{"formula": "CrFe₂Pb₃O₈", "sg": "P2₁, no. 4", "xc": "PBE+U", "energy of formation [eV per atom]": -1.61}
{"formula": "A15 trivanadium silicide", "xc": "DFT-PBEsol", "remark": "doubtful: it includes the strain energy of another functional's geometry", "energy of formation [eV per atom]": -0.50, "experiment": "formation enthalpy = -185.6 kJ/mol (powder, calorimetry)"}
{"formula": "NiCo₇Ta₄", "sg": "C2/m, no. 12", "xc": "DFT (LDA)", "remark": "doubtful: it includes the strain energy of another functional's geometry", "energy of formation [eV per atom]": -0.30}
{"formula": "Ba₃B₂P₄", "sg": "P2₁2₁2₁, no. 19", "xc": "DFT-PBEsol", "energy of formation [eV per atom]": -0.69}